Simulation summary

formula  space group  system  functional  remark  result  experimental value
TiMo$_2$TaS$_8$  Pmm2, No. 25  -  r2SCAN+rVV10  -  volume 19 Å³/atom  -
CuIn2AsS2  I-4m2  -  LAK  -  calculated smallest direct gap 0.235 eV  -
cubic PbHfO$_3$  -  Pmmm initial structure  HSE06 hybrid DFT  -  energy relative to the Pm-3m structure 0.00 meV/atom  -
WSSe  P-3m1, No. 164  -  optB88-vdW  -  volume 20 Å³/atom  -
monoclinic AlNbO$_4$  C2/m, No. 12  +1% axial strain in the [001] direction  DFT (PBEsol)  -  lattice constant a 12.14 Å; lattice constant b 3.763 Å; lattice constant c 6.539 Å; density 4.304 g/cm³; mean distance to the nearest neighbour 1.865 Å; shortest distance from O to its first shell of neighbours 1.798 Å  AlNbO4 (C2/m): a = 12.156, b = 3.735, c = 6.489 Å (X-ray powder diffraction, on the paper's own axes)
BaSrCdAs2  P3m1  -  PET-MAD-S 1.6 (machine-learned potential)  without LO-TO splitting  highest zone-center phonon frequency 160 cm-1  -
Al$_6$PAs$_5$  Pm, No. 6  -  PET-OMat-S (machine-learned potential)  -  volume 23 Å³/atom  -
ordered Na$_{0.75}$Rb$_{0.25}$F  Cmmm, No. 65  -  DFT (PBE)  -  shear modulus (Hill average) 10.59 GPa; Young's modulus (Hill average) 29.02 GPa  -
CaSn2ZnSe4  P4mm  at 2 GPa  r2SCAN+rVV10  -  density of states within about 0.2 eV of the Fermi level 0.194 states/eV per atom  -
K$_2$CaNI  P4/mmm, No. 123  -  DFT-LDA  -  calculated band gap 0.0 eV  -
ScNbSe$_4$  P-6m2, No. 187  -  optB86b-vdW  doubtful: it includes the strain energy of another functional's geometry  formation energy -0.9 eV/atom  -
InAlBN$_3$  Cm, No. 8  -  DFT (PBE)  -  calculated smallest direct gap 1.812 eV  -